First-principles data

crystal	symmetry	system	observed	theory	remark	result
NbWS₄	-	2D slab	-	PW91	-	DOS near EF (about ±0.4 eV) 0.432 states/eV per atom
trigonal Ga₂SeS	No. 164	2D slab, 4L	-	PBE+D3(BJ)	-	cleavage energy 0.3 J/m^2
TiNbN2	P-6m2	-	-	DFT-PBE	without LO-TO splitting	highest optical phonon frequency at Γ 612 cm⁻¹
tetragonal AlIn₂Ga₂P₅	No. 119	-	-	DFT-PBE	-	formation enthalpy -0.4 eV per atom
orthorhombic Hg₅Se₂Te₃	No. 44	-	-	PET-OMat-S (machine-learned potential)	-	average volume per atom 34 A^3/atom
tetragonal Co₂ZrSi₂	No. 139	-	-	DFT-PBEsol	-	lattice constant a 3.705 Å; c lattice constant 9.583 Å
orthorhombic Bi₄O₄TeSe	No. 65	-	-	MACE-MPA-0 (machine-learned potential)	-	average volume per atom 20 A^3/atom
Mg2Cd3ZnTe6	P2	Bi substituting for Cd (site 1 of 2), 1 in 6	-	DFT-PBE	-	lattice constant a 6.550 Å; lattice parameter b 6.600 Å; c lattice constant 10.37 Å; ⟨d⟩ from the doped site to its 4 NNs 3.114 Å; change in average atomic volume 2.533 %
monoclinic Pt₂Ni₂SiGe₃	No. 6	-	-	DFT (r2SCAN)	-	DOS near EF (about ±0.4 eV) 0.317 states/eV per atom
hexagonal Na3Bi	P63/mmc	(0001) surface, 8.4 Å film	-	DFT (r2SCAN)	-	surface energy per unit area 0.4 J/m^2
SrB6	Pm-3m	(110) surface, 8.9 Å film	SrB6 (Pm-3m): work function = 2.67 eV (thermionic emitter)	hybrid DFT (HSE06)	doubtful	WF 5.0 eV
rhombohedral CdZnNBr	No. 160	(112̄0) slab, 3.5 Å slab	-	revPBE+D3(BJ)	-	surface energy per unit area 0.9 J/m^2
rhombohedral Al₂NP	No. 160	(112̄0) slab, 10.3 Å slab	-	rSCAN	doubtful: it includes the strain energy of another functional's geometry	surface energy per unit area 0.4 J/m^2
tetragonal Fe₂CoNi	No. 123	(110) slab, 5.4 Å slab	-	DFT-PBE	-	mean NN distance 2.458 Å; slab thickness between the outermost nuclei 3.654 Å; shortest interatomic contact 2.435 Å
rhombohedral CoNiSi₄	No. 166	Ru_Co, substituted fraction x = 1/4	-	DFT-PBE	-	DOS near EF (about ±0.4 eV) 0.230 states/eV per atom
monoclinic cobalt monogermanide	-	(100) slab, 17.1 Å slab	-	DFT (LDA)	doubtful: it includes the strain energy of another functional's geometry	surface energy per unit area 2.1 J/m^2
monoclinic Sc₅InY₂N₈	No. 6	-	-	PET-OMat-S (machine-learned potential)	-	average volume per atom 13 A^3/atom
monoclinic CdZn₂O₃	No. 8	Mn_Zn (site 4 of 4), 25% Mn-doped	-	hybrid DFT (HSE06)	-	calculated width of the largest electronic gap close to EF 0.394 eV; calculated occupied-unoccupied gap 0.394 eV; net spin magnetisation per cell 4.999 Bohr magnetons; largest atomic spin magnetic moment 4.491 Bohr magnetons
tetragonal Ba₄F₄ICl₃	No. 107	-	-	DFT-PBE	doubtful	harmonic mean of the directional hole effective masses 1.642 m₀
In4TeSeS2	Cm	sheet, 2 layers	-	r2SCAN+D4	doubtful	electron affinity (EA) 4.1 eV
rock-salt CsCl	Fm-3m	-	CsCl (Pm-3m): band gap = 8.3 eV	WC	-	calculated direct band gap 5.065 eV
hexagonal WMoS₄	No. 187	Fe_Mo, substituted fraction x = 1/4	-	SevenNet-0+D3(BJ) (machine-learned potential)	-	substitution energy E_sub 2.5 eV
Sn (tin)	-	thin film exposing the (110) face, film thickness ~12 Å	-	DFT-PBEsol	-	WF 4.4 eV
hexagonal diamond silicon	No. 194	(101̄0) slab, H-passivated thin film, t = 10.0 Å	-	DFT (LDA)	-	ionisation energy 4.5 eV
tetragonal Cd₂ZnS₂Se	No. 119	-	-	DFT-PBEsol	-	lattice constant a 4.044 Å; c lattice constant 17.40 Å; volumetric mass density 5.058 g/cm³; mean NN distance 2.452 Å; shortest interatomic contact 2.360 Å
hexagonal Sc₃Cd	No. 194	(0001) slab, 7.8 Å slab	-	DFT-PBE	-	mean NN distance 3.144 Å; slab thickness between the outermost nuclei 5.253 Å; shortest interatomic contact 3.118 Å
cubic HgTe (mercury telluride)	No. 216	-	volume = 33.50 Å³/atom (diffraction)	DFT-PBEsol	-	average volume per atom 34 A^3/atom
hexagonal NbCrGe	No. 189	(101̄0) slab, 17.4 Å slab	-	DFT-PBEsol	doubtful	WF 4.4 eV
trigonal InAlAs₂	No. 156	-	-	MS2	doubtful: it includes the strain energy of another functional's geometry	formation enthalpy -0.4 eV per atom
NiFe	Cmmm	-	Fe0.5Ni0.5 (alloy, Fm-3m): ordered moment = 2.54 μB (single crystal, for Fe, 300 K, disordered, neutron scattering)	DFT-PBE	-	DOS near EF (about ±0.4 eV) 0.884 states/eV per atom; spin polarisation of the electronic states near the Fermi level -51.69 %; largest atomic spin magnetic moment 2.712 Bohr magnetons
tetragonal SrCa₃Hf₂Sn₂O₁₂	No. 81	-	-	DFT-PBEsol	-	calculated band-gap energy 4.2 eV
CrMnTe2	P-3m1	(10-10) surface, 10.6 Å film	-	DFT-PBEsol	-	net spin moment 1.8 Bohr magnetons per atom